Computed values

Au<sub>2</sub>ZnO<sub>4</sub> (I4<sub>1</sub>/amd) / r2SCAN / heat of formation -0.52 eV atom⁻¹
Zr<sub>2</sub>InSi (P6<sub>3</sub>/mmc) / r2SCAN / V/N 22.4 A^3/atom
ZrMoN<sub>2</sub> (P-6m2) / SevenNet-0 (machine-learned potential) / V/N 10.8 A^3/atom
TiMoS<sub>3</sub> (P2<sub>1</sub>/m), biaxially strained by -2.25% in the (001) plane / WC / electronic DOS in a window of about ±0.2 eV centered on the Fermi energy 0.349 states/eV per atom
Si<sub>2</sub>CGe (P3m1) / LDA / electronic DOS in a window of about ±0.4 eV centered on the Fermi energy 0.231 states/eV per atom
LaCu<sub>2</sub>Si<sub>2</sub> (I4/mmm), [110] axis strained uniaxially by +4.5% / PBE / electronic DOS in a window of about ±0.2 eV centered on the Fermi energy 0.299 states/eV per atom
Sc<sub>2</sub>NbVAl<sub>4</sub>Sb<sub>4</sub> (C222), biaxially strained by +0.8% in the (010) plane / MACE-MPA-0 (machine-learned potential) / V/N 19.9 A^3/atom
Sn<sub>4</sub>GeS<sub>3</sub>Te<sub>2</sub> (R3m) / r2SCAN / heat of formation -0.26 eV atom⁻¹
Cu<sub>6</sub>AlSn (Pmm2) / PW91 / theoretical band gap E<sub>g</sub> 0.00 eV
Lu<sub>2</sub>CoSn<sub>4</sub> (Cmcm) / PBE / largest atomic spin magnetic moment 0.710 μ_B
Ge<sub>3</sub>Zr<sub>2</sub>TiO<sub>9</sub> (Amm2) / PBEsol (remark: without LO-TO splitting) / highest phonon wavenumber at q = 0 (without LO–TO splitting) 781 cm-1
Ta<sub>3</sub>S<sub>4</sub> (C2/m), [100] axis strained uniaxially by -1% / r2SCAN / electronic DOS in a window of about ±0.2 eV centered on the Fermi energy 0.409 states/eV per atom
niobium phosphide (NbP) (P6<sub>3</sub>/mmc) / PET-MAD-S 1.6 (machine-learned potential) / Debye temperature from elastic constants 547.0 K
1T-zirconium diselenide / LDA (remark: doubtful: it includes the strain energy of another functional's geometry) / heat of formation -1.34 eV atom⁻¹
MnFe2Ge2 (Pbcm) / PBE / heat of formation -0.02 eV atom⁻¹
Mg<sub>4</sub>ZnCdO<sub>6</sub> (Pm), biaxially strained by +1% in the (001) plane / r2SCAN / theoretical band gap E<sub>g</sub> 3.12 eV
Cd<sub>4</sub>Hg<sub>2</sub>STe<sub>5</sub> (P3m1), [0001] axis strained uniaxially by +2% / HSE06 / theoretical band gap E<sub>g</sub> 0.15 eV
ordered Cd<sub>0.5</sub>Zn<sub>0.5</sub>O (P3m1), biaxially strained by +2.4% in the (0001) plane / PBE (remark: doubtful: so small a gap may close between the k-points) / theoretical band gap E<sub>g</sub> 0.10 eV
Bi (Im-3m) / PBE / electronic DOS in a window of about ±0.2 eV centered on the Fermi energy 0.643 states/eV per atom / average Fermi velocity 13.71 10⁵ m/s
α-LiFeO2-type lithium indium oxide, biaxially strained by +1.2% in the (001) plane / HSE06@PBE / theoretical band gap E<sub>g</sub> 3.32 eV [experimental value: unstrained LiInO2 (tetragonal, I41/amd): band gap 4.0 eV (powder, UV-vis diffuse reflectance)]
RuNiAl<sub>2</sub> (P4/mmm) / RPBE / V/N 13.1 A^3/atom
TiSTe, 2D form, isotropic in-plane strain of -1% / RPBE / energy difference ΔE with respect to the unstrained lattice 2.689 meV per atom / average in-plane stress σ<sub>2D</sub> (+ tensile, − compressive) -0.697 N/m
La<sub>2</sub>AgInSb<sub>4</sub> (P-4m2), at p = 1.5 GPa / PBE / electronic DOS in a window of about ±0.2 eV centered on the Fermi energy 0.451 states/eV per atom
Ge<sub>7</sub>Si<sub>5</sub> (Cm), biaxially strained by -2.4% in the (001) plane / PBEsol (remark: doubtful) / energy difference ΔE with respect to the unstrained lattice 13.37 meV per atom